Formula  Symmetry  Case  Method  Remark  Result  expt.
Mo3Nb2  -  (100)-oriented film, t_film ≈ 13 Å, surface ∥ parent {211}_cubic, outermost Mo → Re  PBE  -  density of states within about 0.2 eV of the Fermi level 0.732 states/eV per atom  -
alpha-Ta  -  -  r2SCAN  -  density of states within about 0.4 eV of the Fermi level 1.222 states/eV per atom  -
face-centered cubic Ni(001)  -  8.7 Å thin film  revPBE  -  density of states within about 0.2 eV of the Fermi level 1.655 states/eV per atom; spin polarisation near the Fermi level -80.71 %; largest spin moment on one atom 0.776 μB  -
ordered In0.5Al0.5P(010)  #8  6.0 Å thin film  MACE-MPA-0 (machine-learned potential)  -  surface energy 0.6 J/m²  -
GaIn2Sb3(100)  #119  6.8 Å thin film  LDA  -  theoretical band gap 0.0 eV  -
stishovite (SiO2)  #136  (001) face, 6.7 Å thin film  PBEsol+D3  doubtful: it includes the strain energy of another functional's geometry  surface energy 3.4 J/m²  SiO2 (amorphous, fused silica): mean surface energy = 0.3 J/m² (approximate, solid-vapour)
β-PtI2(001)  #14  6.7 Å thin film  HSE06@PBE  -  theoretical smallest direct gap 0.971 eV  -
SnCdAs2(11-20)  #166  8.0 Å thin film  LDA  -  density of states within about 0.2 eV of the Fermi level 0.445 states/eV per atom  -
2H-GaS  -  isolated sheet, 1L  PBE+D3(BJ)  doubtful  hole mass (harmonic mean over directions) 3.529 m_e  -
CoPtGeSi  P21  -  PBE  -  density of states within about 0.2 eV of the Fermi level 0.530 states/eV per atom  -
sphalerite ZnTe(110)  -  8.6 Å thin film  PBEsol  -  mean distance to the nearest neighbour 2.583 Å; distance between the film's outermost nuclei 6.867 Å; shortest distance between two atoms 2.575 Å  -
YLaO3  #156  -  LDA  -  theoretical band gap 3.9 eV  -
ordered Sc0.5In0.25Ga0.25N(110)  #123  9.0 Å thin film  LDA  doubtful: it includes the strain energy of another functional's geometry  surface energy 1.1 J/m²  -
TaSi3Ge4  #215  aluminum substituting for silicon, 16.7% Al-doped  PBE  doubtful  density of states within about 0.4 eV of the Fermi level 0.242 states/eV per atom  -
SnSi4C5  P3m1  neutral Si vacancy (site 1 of 4), 30-atom cell, from the pure elements  PBEsol  -  formation energy 7.3 eV  -
Pb3SiC2  -  neutral silicon-site vacancy in a sheet, periodic cell with 24 atoms  PBEsol  -  density of states within about 0.4 eV of the Fermi level 0.364 states/eV per atom  -
Al3Rh  #123  -  LDA  -  density of states within about 0.2 eV of the Fermi level 0.389 states/eV per atom; mean Fermi velocity 7.228 10⁵ m/s  -
3R-WS2  #160  isolated sheet, 5-layer slab  PBE  doubtful  electron affinity 4.0 eV  -
SrHfSe6  -  sheet  PBEsol  doubtful  density of states within about 0.4 eV of the Fermi level 0.331 states/eV per atom  -
TaSnTiS6  #146  isolated sheet, 1L  r²SCAN+D3(BJ)  -  formation energy -1.0 eV per atom  -
ordered CdS0.2Te0.8  #8  -  r2SCAN  -  lattice constant a 7.870 Å; lattice constant b 4.543 Å; lattice constant c 18.74 Å  -
tetragonal SrC2  #139  neutral carbon-site vacancy, periodic cell with 48 atoms  r2SCAN  -  mean outward shift of the defect site's first shell of neighbours -0.383 Å; largest shift of a host atom 0.383 Å  -
AgCuZn3  P3m1  (11-20) surface, 4.2 Å film  PBE  -  mean distance to the nearest neighbour 2.542 Å; distance between the film's outermost nuclei 2.681 Å; shortest distance between two atoms 2.479 Å  -
ordered W0.75Mo0.25Te2  #6  -  optB86b-vdW  -  density of states within about 0.4 eV of the Fermi level 0.314 states/eV per atom  -
ordered W0.5Mo0.5N  #156  -  PBE  -  density of states within about 0.4 eV of the Fermi level 0.407 states/eV per atom  -
Al2GeSiO7(010)  #8  11.8 Å thin film  PBE0@PBE  -  theoretical band gap 5.6 eV  -
Li5Bi  R32  neutral Bi vacancy, 24-atom cell, Bi-rich  PBE+D3(BJ)  doubtful: it includes the strain energy of another functional's geometry  formation energy 2.9 eV  -
ZnGa2S2Se2  Cmm2  neutral Se vacancy, 28-atom cell  HSE06@PBE  -  theoretical widest gap near the Fermi level 2.193 eV; theoretical gap between filled and empty levels 2.193 eV  -
ordered Na0.5Li0.5NO3  #148  -  GW (G0W0@PBE)  -  theoretical band gap 6.9 eV  -
MgSiO3  #12  -  SevenNet-l3i5 (machine-learned potential)  -  shear modulus (Hill average) 79.31 GPa; Young's modulus (Hill average) 194.5 GPa; Poisson's ratio (Hill average) 0.227; longitudinal speed of sound in a polycrystal 8.339 km/s; transverse speed of sound in a polycrystal 4.959 km/s; elastic Debye temperature 750.4 K  MgSiO3 (Pbca): Poisson's ratio = 0.215 (295 K, Voigt-Reuss-Hill average of measured elastic constants); MgSiO3 (enstatite, Pbca): Debye temperature = 734 K (298 K, from elastic constants); MgSiO3 (perovskite): shear modulus = 175 GPa (aggregate average, Brillouin spectroscopy); MgSiO3 (perovskite, Pnma): longitudinal speed of sound = 10.94 km/s (298 K, isotropic average), transverse speed of sound = 6.7 km/s (isotropic aggregate value); MgSiO3 (phase not stated): Young's modulus = 90 GPa (ceramic)
Cd2HgTe3  I-4m2  Bi substituting for Te (next to 4 Cd), 1 in 15  PBEsol  -  lattice constant a 4.604 Å; lattice constant c 19.47 Å; mean distance from the doped site to its 4 nearest neighbours 2.811 Å; change in volume per atom 0.273 %  -
B1 KF(001)  -  5.3 Å thin film  HSE06  -  theoretical band gap 6.6 eV  bulk KF (Fm-3m): band gap = 10.8 eV